DFT (PBEsol) gives LiGa3 in Pm-3m a density of 5.545 g/cm³, a mean distance to the nearest neighbour of 2.839 Å, a lattice constant a of 4.015 Å and a mean distance from the Li site to its 12 nearest neighbours of 2.839 Å.
Experiment gives SnSe2 (P-3m1) a volume of 25.74 Å³/atom (diffraction). r²SCAN+D3(BJ) gives 1T-stannic selenide in P-3m1 a volume of 26.3 Å³ per atom.